Calculations on InAl3N4 [No. 8] with LAK yield a calculated minimum vertical band gap of 3.147 eV.

With DFT-PBEsol, we obtain for tetragonal scheelite BiVO4 (-1.5% uniaxial strain along [110]) a calculated minimum vertical band gap of 2.122 eV.

With r2SCAN+rVV10, we obtain for WMoS4 [No. 187] a calculated minimum vertical band gap of 1.623 eV. In experiments on WMoS4 (alloy, P63/mmc), the smallest direct gap is 1.85 eV (photoluminescence).

With DFT-r2SCAN, we obtain for Cd3Se2Te [No. 156] (+1.5% uniaxial strain along [0001]) a calculated minimum vertical band gap of 0.526 eV.